Computed values

Calculations on RhTa<sub>5</sub> [#65] (+1% uniaxial strain along [100]) with DFT-PBEsol yield a density of states within about 0.2 eV of the Fermi level of 0.709 states/eV per atom, an energy relative to the unstrained cell of 0.747 meV/atom and a uniaxial stress, positive in tension of 1.601 GPa.

Calculations on AsSc<sub>4</sub>Te<sub>4</sub> [#87] with DFT-r2SCAN yield a formation energy of -1.4 eV per atom.

With DFT-r2SCAN, we obtain for Co<sub>3</sub>Si<sub>5</sub>W [#119] (-0.8% biaxial strain in the (001) plane) a density of states within about 0.2 eV of the Fermi level of 0.257 states/eV per atom, an energy relative to the unstrained cell of 1.573 meV/atom and a mean in-plane stress, positive in tension of -2.395 GPa.

Calculations on HgLi<sub>2</sub>S<sub>2</sub>Se<sub>2</sub>Sn [#42] with BEEF-vdW yield a volume of 25 Å³ per atom.

Calculations on BaLuO<sub>8</sub>P<sub>2</sub> [#164] (+2% biaxial strain in the (0001) plane, other dimensions held) with DFT-HSE06 yield a density of states within about 0.4 eV of the Fermi level of 0.701 states/eV per atom, an energy relative to the unstrained cell of 6.866 meV/atom and a mean in-plane stress, positive in tension of 3.261 GPa.

With rigid-ion Morse (force field), we obtain for α-cristobalite SiO2 [P41212] an elastic constant C44 of 69.61 GPa, a Poisson's ratio (Hill average) of -0.148, a longitudinal speed of sound in a polycrystal of 5.247 km/s, a transverse speed of sound in a polycrystal of 3.943 km/s and an elastic Debye temperature of 532.1 K. When it is measured, the C44 is 67.2 GPa (single crystal, Brillouin scattering), the Poisson's ratio is -0.16 (α-cristobalite, average over directions) and the Debye temperature is 475 K (α-cristobalite, calorimetric, low-temperature limit, approximate). When SiO2 (amorphous) is measured, the transverse speed of sound is 3.76 km/s. When SiO2 (amorphous, fused quartz) is measured, the longitudinal speed of sound is 5968 m/s.

With DFT-HSE06, we obtain for Cd4S3Se [Pm] a computed band gap of 1.9 eV.

Calculations on Cu2TiS2Te [Imm2] with DFT-PBEsol yield a density of 4.982 g/cm³, a mean distance to the nearest neighbour of 2.313 Å, a lattice constant a of 3.858 Å, a lattice constant b of 11.35 Å, a lattice constant c of 5.584 Å and a mean distance from the Ti site to its 2 nearest neighbours of 2.261 Å.

With GW (G₀W₀@HSE06), we obtain for C<sub>8</sub>H<sub>6</sub>F<sub>3</sub>NO [#2] (at 3 GPa) a computed smallest direct gap of 5.849 eV.

Calculations on Au<sub>3</sub>GaSr [#107] with DFT-r2SCAN (remark: doubtful: it relaxed to a cell whose proportions differ from the given one's by over 8%) yield a density of states within about 0.2 eV of the Fermi level of 0.414 states/eV per atom.

Calculations on Li<sub>4</sub>OPb<sub>2</sub>S<sub>5</sub> [#8] (on the lattice of Li4Ge2S5O) with DFT-HSE06 yield a mean distance to the nearest neighbour of 2.162 Å and a mean distance from the Pb site to its 4 nearest neighbours of 2.361 Å.

Calculations on MoSi2-type Ti2Pd [I4/mmm] (+1% uniaxial strain along [001]) with DFT-r2SCAN yield a mean transverse strain of -0.384 %.

Calculations on Ca4Pd3PtZn2 [C2] with DFT-HSE06 yield a volume of 22 Å³ per atom.

With MS-B86bl, we obtain for CaHMnP [#186] (on the lattice of CaZnPH) a density of states within about 0.2 eV of the Fermi level of 0.312 states/eV per atom, a spin polarisation near the Fermi level of -58.59 % and a largest spin moment on one atom of 4.181 μB.

With DFT-PBEsol, we obtain for Au<sub>2</sub>InSc<sub>3</sub> [#123] (remark: without LO-TO splitting) a highest zone-center phonon of 236 cm⁻¹.

Calculations on AlBa [#2] with DFT-PBEsol yield a bulk modulus of 25 GPa.

With OFR2, we obtain for MnF3 [Pm-3m] (spins alternating (110) planes) a magnetic moment of 0.0 μB per atom.

Calculations on CoMn<sub>5</sub> [#38] with SevenNet-0 (machine-learned potential) yield a volume of 11 Å³ per atom.

With RPA@r2SCAN, we obtain for Al<sub>4</sub>N<sub>3</sub>P [#8] a formation energy of -1.1 eV per atom.

With SevenNet-0 (machine-learned potential), we obtain for CdGa4Sb4Se [Cm] a lowest optical phonon at the zone centre (negative if imaginary) of 26.03 cm⁻¹.

Calculations on B5PAs4 [R3m] with DFT-HSE06 yield a computed band gap of 1.8 eV.

Calculations on BiAsTe3 [R3m] with PET-OMAD-S (machine-learned potential) (remark: doubtful: it includes the strain energy of another functional's geometry) yield a formation energy of -0.1 eV per atom.

Calculations on In8As3Sb5 [C222] (-2.4% uniaxial strain along [100]) with DFT-PBEsol (remark: doubtful) yield an energy relative to the unstrained cell of 3.047 meV/atom.

Calculations on MgPb<sub>4</sub>S<sub>2</sub>Se<sub>3</sub> [#166] with DFT-r2SCAN yield an electron effective mass of 0.26 electron masses.

Calculations on rhenium hexafluoride [#162] with DFT-r2SCAN yield a magnetic moment of 0.1 μB per atom.

Calculations on C<sub>4</sub>H<sub>8</sub>N<sub>2</sub>O<sub>2</sub>Se [#2] (+3% uniaxial strain along [010], other dimensions held) with HSE06+D3 yield a mean distance to the nearest neighbour of 1.168 Å, a shortest distance from Se to its first shell of neighbours of 1.891 Å and a longest distance from Se to its first shell of neighbours of 1.932 Å.

Calculations on CuAu-type IrNb (-2.4% biaxial strain in the (100) plane) with DFT-r2SCAN yield a lattice constant c of 3.782 Å, a density of 15.33 g/cm³, a mean distance to the nearest neighbour of 2.768 Å, a shortest distance from Nb to its first shell of neighbours of 2.768 Å, a longest distance from Nb to its first shell of neighbours of 2.925 Å and a strain normal to the (100) plane of 2.251 %. Experimentally, unstrained IrNb (L1_0, P4/mmm) has a density of 15.2 g/cm³. Experimentally, unstrained IrNb (P4/mmm) has a = 2.848, c = 3.859 Å (diffraction).

Calculations on Ge<sub>3</sub>NiPt<sub>2</sub>Zr<sub>3</sub> [#156] (+0.5% biaxial strain in the (11-20) plane) with DSH+SOC yield a computed smallest direct gap of 1.576 eV.

Calculations on BaBiBrCa [#166] (-3% uniaxial strain along [1-100]) with DFT-PBEsol (remark: doubtful) yield an electron effective mass of 0.65 electron masses.

With PET-OMAD-S (machine-learned potential), we obtain for Br<sub>6</sub>SbSnTl [#149] (-2.4% biaxial strain in the (0001) plane) a volume of 37 Å³ per atom.

Calculations on Ga<sub>6</sub>Ta<sub>5</sub> [#65] (at 20 GPa) with PET-OMat-S (machine-learned potential) yield a volume of 15 Å³ per atom.

With DFT-r2SCAN, we obtain for AlPdSr<sub>2</sub> [#160] a computed band gap of 0.0 eV.